First-principles data

HgBiAs in R3m, #160 by HSE06 => near-Fermi-level density of states (DOS, window half-width ≈ 0.4 eV) 0.266 states/eV per atom
Ta2Rh2CuAu in P4mm, #99, SL with (m, n) = (2, 2) by r2SCAN => near-Fermi-level density of states (DOS, window half-width ≈ 0.4 eV) 0.550 states/eV per atom
MoCoIr2 in P4/mmm, #123 by r2SCAN => ρ_calc 16.61 g/cm3, average nearest-neighbour interatomic distance 2.662 Å, cell parameter a 3.805 Å, unit-cell edge length c 3.724 Å, mean Co–neighbor distance (12 nearest neighbors) 2.672 Å
ScCoBC in Pmm2, #25, SL with (m, n) = (2, 2) by HSE06 => mean atomic volume 10.9 Å^3/atom
NiO2, sheet, two layers, parallel, O over Ni by rVV10 => EA 7.16 eV
LaWN2 in P4/mmm, #123 by r2SCAN+rVV10 (remark: doubtful: it includes the strain energy of another functional's geometry) => E_f -1.27 eV per atom
La2CoNi in P-3m1, #164, SL with (m, n) = (3, 3) by WC (remark: doubtful: it includes the strain energy of another functional's geometry) => E_f -0.03 eV per atom
WC-type MoN in P-6m2 by PBEsol => mean atomic volume 9.9 Å^3/atom; vs experiment: MoN (P63mc): volume = 10.01 Å³/atom (diffraction)